compound	space group	system	theory	remark	mean atomic volume [Å3/atom]	experiment
PdTl6	P4/mmm	-	SevenNet-l3i5 (machine-learned potential)	-	29.3	-
MgVF6	C2/m	+1% equibiaxial strain in (100)	DFT-r2SCAN	-	13.4	-
HfZr2CoNi2Al3	Amm2	-	r2SCAN+SOC	-	15.6	-
HfSnO4	Pmn21	+1% [001] uniaxial strain	DFT-r2SCAN	-	12.3	-
Ag3SbO4	C2/c	-	DFT-PBEsol	-	15.3	-
NbW6Al	P4/mmm	+2.4% equibiaxial strain in (001)	DFT-PBEsol	-	16.1	-
Be2CuScTe4	C2	-	DFT-PBEsol	-	25.6	-
Co4RuNi	P-6m2	-	PET-OMat-S (machine-learned potential)	-	11.5	-
Rb2MnH4	I4/mmm	-	BEEF-vdW	not the ground state; doubtful: it relaxed to a cell whose proportions differ from the given one's by over 8%	18.2	-
ScGaAl2N4	C2/m	-	DFT-r2SCAN	-	9.4	-
GeHfO3	R3m	-	DFT (LDA)	-	13.5	-
Co2PtAl3	Cmmm	-	DFT-PBEsol	-	12.3	-
InNbS3	P21/m	+0.5% equibiaxial strain in (100)	r2SCAN+D3(BJ)	-	19.7	-
chalcopyrite silver gallium ditelluride	-	-	DFT-r2SCAN	-	30.6	volume 29.51 Å³/atom (diffraction)
stannite Cu2CdGeSe4	I-42m	-1% biaxial strain in the (001) plane	DFT-PBEsol	-	22.5	-
ZrMoSnS6	Cm	-	r2SCAN+D3(BJ)	-	21.1	-
MoNbSe2Te2	P3m1	-	r2SCAN+rVV10	-	23.7	-
KV2S2O	P4/mmm	-0.8% equibiaxial strain in (001)	DFT-HSE06	-	18.1	-
CdZn2BiSb	P-3m1	-1.5% biaxial strain in the (0001) plane	N12	-	24.3	-
Ba2SrY3Ag3Al3	Imm2	-	SevenNet-0 (machine-learned potential)	-	28.5	-
In7GaSe5S3	P3m1	under 4.5 GPa	PBEsol+D3(BJ)	-	24.0	-
V4C2SnGe	P-6m2	-	DFT-PBEsol	-	12.3	-
Cd2Hg3ZnS6	Cm	at 4 GPa	DFT-r2SCAN	-	23.3	-
Al3Cu4	I4/mmm	-1% uniaxial strain along [001]	DFT-r2SCAN	-	12.8	-